First-principles data

orthorhombic SnHfS4 (space group No. 74)
functional: MACE-MPA-0 (machine-learned potential)
bulk elastic modulus: 42 GPa

AlB2-type TiB2 (space group P6/mmm)
functional: r²SCAN
bulk elastic modulus: 260 GPa
observed: bulk modulus = 260 GPa (powder, high-pressure X-ray diffraction)

tetragonal Pd3PtSi4 (space group No. 99)
functional: PET-OMat-S (machine-learned potential)
bulk elastic modulus: 151 GPa

trigonal SnPb2Se3 (space group No. 164)
functional: PET-OMat-S (machine-learned potential)
bulk elastic modulus: 45 GPa

trigonal S (sulphur) (space group No. 154)
functional: r²SCAN
remark: doubtful: it relaxed to a cell whose proportions differ from the given one's by over 8%
bulk elastic modulus: 12 GPa
observed: S (orthorhombic, Fddd): bulk modulus = 7.61 GPa

orthorhombic SnCuAg2 (space group No. 31)
functional: SevenNet-0 (machine-learned potential)
bulk elastic modulus: 87 GPa

rhombohedral MoZrN2 (space group No. 166)
functional: MACE-MPA-0 (machine-learned potential)
bulk elastic modulus: 225 GPa

orthorhombic LaRbOSe (space group No. 25)
functional: GGA-PBE
bulk elastic modulus: 30 GPa

Sc2Ga2AlN5 (space group R3m)
functional: PET-OMAD-S+D3(BJ) (machine-learned potential)
bulk elastic modulus: 229 GPa

tetragonal Hg3SeTe2 (space group No. 119), lattice parameters set to Cd3SeTe2 values
functional: GGA-PBEsol
bulk elastic modulus: 48 GPa

fluorite-type purple gold
functional: GGA-PBE
bulk elastic modulus: 105 GPa

hexagonal AlTi2N (space group No. 194)
functional: PET-OMat-S (machine-learned potential)
bulk elastic modulus: 145 GPa
observed: bulk modulus = 169 GPa (MAX phase)

trigonal TiHf2Se6 (space group No. 164)
functional: PBE+D3(BJ)
bulk elastic modulus: 37 GPa

trigonal ordered In0.5Al0.5N (space group No. 156), lattice parameters set to ScAlN2 values
functional: MACE-MPA-0 (machine-learned potential)
bulk elastic modulus: 185 GPa

monoclinic AsPSe3 (space group No. 12)
functional: PBE+D3(BJ)
bulk elastic modulus: 34 GPa

trigonal CsScMo2O8 (cesium scandium molybdate) (space group No. 164)
functional: CHGNet 0.3.0 (machine-learned potential)
bulk elastic modulus: 17 GPa

tetragonal SnCuO2 (space group No. 99)
functional: PBE+D3(BJ)
bulk elastic modulus: 38 GPa

Pt (space group Fm-3m)
functional: GGA-PBE
bulk elastic modulus: 250 GPa
observed: bulk modulus = 280 GPa (polycrystal, annealed, commercial purity)

Mn2Ni4AuSi (space group R-3m)
functional: SevenNet-l3i5 (machine-learned potential)
bulk elastic modulus: 149 GPa

Li3AuO (space group Pm-3m)
functional: GGA-PBEsol
bulk elastic modulus: 57 GPa

cubic MgLi2 (space group No. 227)
functional: DFT-LDA
bulk elastic modulus: 24 GPa

monoclinic Al6GaScN8 (space group No. 6)
functional: PET-OMAD-S (machine-learned potential)
bulk elastic modulus: 187 GPa

rhombohedral AlGaMg3O6 (space group No. 160)
functional: MACE-MPA-0 (machine-learned potential)
bulk elastic modulus: 148 GPa

ZrTaSi2 (space group Pmm2)
functional: PET-MAD-S 1.6 (machine-learned potential)
remark: doubtful: it relaxed to a cell whose proportions differ from the given one's by over 8%
bulk elastic modulus: 135 GPa